Task: estimate the PBEsol result for the (010) surface of AgGaSeTe (Cc) (12.9 Å film).
Answer: calculated smallest direct gap 1.095 eV

Task: estimate the LDA result for the (0001) facet of rhombohedral Y2O3 (yttrium oxide) (R-3c) (7.6 Å slab).
Answer: calculated smallest direct gap 3.336 eV
Experimentally, bulk Y2O3 (Ia-3) has a band gap of 5.5 eV.

Q: What does HSE06+D3(BJ) give for the chalcopyrite copper gallium diselenide(110) surface (10.0 Å slab)?
A: The calculated smallest direct gap is 1.905 eV.
In the lab, bulk CuGaSe2 (chalcopyrite, I-42d) shows a band gap of 1.68 eV.

Q: What does revPBE+D3(BJ) give for the rhombohedral Al2PAs(11-20) surface (R3m) (9.9 Å slab)?
A: The calculated smallest direct gap is 1.338 eV.

Task: estimate the PBE result for Sr2Cl2BrI (R3m).
Answer: calculated smallest direct gap 4.240 eV

Q: What does HSE06@PBE give for the γ-tellurium dioxide(001) surface (17.6 Å slab)?
A: The calculated smallest direct gap is 4.192 eV.
In the lab, bulk TeO2 (alpha-TeO2 (paratellurite), P41212) shows a smallest direct gap of 3.79 eV (powder, diffuse reflectance spectroscopy).

Task: estimate the PBE result for the monoclinic Mg2Ti3O8(100) surface (C2/m) (14.6 Å slab).
Answer: calculated smallest direct gap 2.692 eV

Task: estimate the PBE0+D3(BJ) result for the (11-20) surface of HgZnO2 (P3m1) (3.4 Å film).
Answer: calculated smallest direct gap 4.348 eV

Task: estimate the HSE06@PBE result for the β-NbNO(010) surface (10.0 Å slab).
Answer: calculated smallest direct gap 1.931 eV
Measurements on NbNO (P21/c) find a band gap of 2.1 eV (film).

Task: estimate the HSE06@PBE result for monoclinic Mg5Zn2O7 (C2/m).
Answer: calculated smallest direct gap 5.341 eV

Q: What does PBE0@PBE give for a sheet of HfSSe (P3m1) (2 layers) (remark: doubtful: the k-mesh, or the interpolation on it, may be too coarse)?
A: The calculated smallest direct gap is 3.214 eV.

Task: estimate the HSE06@PBE result for the (11-20) facet of rhombohedral LiGaS2 (lithium thiogallate) (R3m) (5.4 Å slab).
Answer: calculated smallest direct gap 3.476 eV
In the lab, bulk LiGaS2 (Pna21) shows a band gap of 3.93 eV (300 K, optical absorption).

Task: estimate the HSE06@PBE result for the (100) surface of LaSi2NbO8 (I-4m2) (10.3 Å film).
Answer: calculated smallest direct gap 4.461 eV

Q: What does HSE06 give for tetragonal ZrTiO4 (zirconium titanate) (I-4m2)?
A: The calculated smallest direct gap is 4.084 eV.
As measured, ZrTiO4 (alloy, Pbcn) has a band gap of 3.65 eV (diffuse reflectance at room temperature).

Task: estimate the AM05 result for the (11-20) surface of ScCu2AlO4 (P-3m1) (6.0 Å film).
Answer: calculated smallest direct gap 1.940 eV

Q: What does HSE06@PBE give for the (11-20) surface of TlYS2 (R-3m) (7.9 Å film)?
A: The calculated smallest direct gap is 2.899 eV.

Task: estimate the PBEsol result for the (110) surface of SrCaSbI (P4/mmm) (16.5 Å film).
Answer: calculated smallest direct gap 0.206 eV

Task: estimate the GLLB-SC result for a (010) surface slab of SnSiO4 (~9 Å thick ({100} of the parent tetragonal lattice), outermost O replaced by Se).
Answer: calculated smallest direct gap 1.554 eV

Q: What does PBE give for InGaAlN3 (P3m1)?
A: The calculated smallest direct gap is 0.739 eV.

Task: estimate the HSE06 result for the B3 beryllium telluride(110) surface (11.9 Å slab).
Answer: calculated smallest direct gap 2.906 eV
When bulk BeTe (F-43m) is measured, the smallest direct gap is 4.2 eV.

Task: estimate the PBEsol result for the monoclinic Pb3CdTe4(100) surface (C2/m) (21.9 Å slab).
Answer: calculated smallest direct gap 0.662 eV

Task: estimate the PBEsol result for the 2H-zinc sulfide(10-10) surface (16.7 Å slab).
Answer: calculated smallest direct gap 2.045 eV
Experiment gives bulk ZnS (2H, P63mc) a band gap of 3.91 eV (2 K, gap at Gamma).

Task: estimate the HSE06@PBE result for the wurtzite gallium arsenide(10-10) surface (13.8 Å slab).
Answer: calculated smallest direct gap 1.512 eV
As measured, bulk GaAs (zincblende, F-43m) has a band gap of 1.43 eV.

Q: What does GLLB-SC give for monoclinic GeSi2N4 (P21/m)?
A: The calculated smallest direct gap is 5.982 eV.

Q: What does optB88-vdW give for rhombohedral HfZrN2Cl2 (R3m)?
A: The calculated smallest direct gap is 2.322 eV.

Task: estimate the PBEsol result for the tetragonal Li2PdH4(101) surface (I4/mmm) (14.7 Å slab).
Answer: calculated smallest direct gap 1.740 eV

Q: What does HSE06@PBE give for rhombohedral NaInSe2 (R-3m)?
A: The calculated smallest direct gap is 2.070 eV.

Q: What does rSCAN give for a 2D form of rhombohedral GeSb2S2Te2 (R3m) (2-layer stack) (remark: doubtful: the gap is so narrow that the bands may be crossed or inverted)?
A: The calculated smallest direct gap is 0.153 eV.

Q: What does PBE0@PBE give for a 2D form of Janus SnSSe (2-layer stack)?
A: The calculated smallest direct gap is 2.578 eV.

Q: What does PBE0@PBE give for the rhombohedral GaTaC2(11-20) surface (R3m) (3.4 Å slab)?
A: The calculated smallest direct gap is 2.325 eV.

Task: estimate the HSE06@PBE result for the NaCl-type magnesium selenide(001) surface (13.6 Å slab).
Answer: calculated smallest direct gap 3.083 eV
In experiments on bulk MgSe (zinc blende, F-43m), the band gap is 4.05 eV (300 K).

Task: estimate the PBE+D3 result for a sheet of monoclinic InSe (C2/m) (1 layer).
Answer: calculated smallest direct gap 2.009 eV
As measured, bulk InSe (hexagonal layered) has a smallest direct gap of 1.4 eV.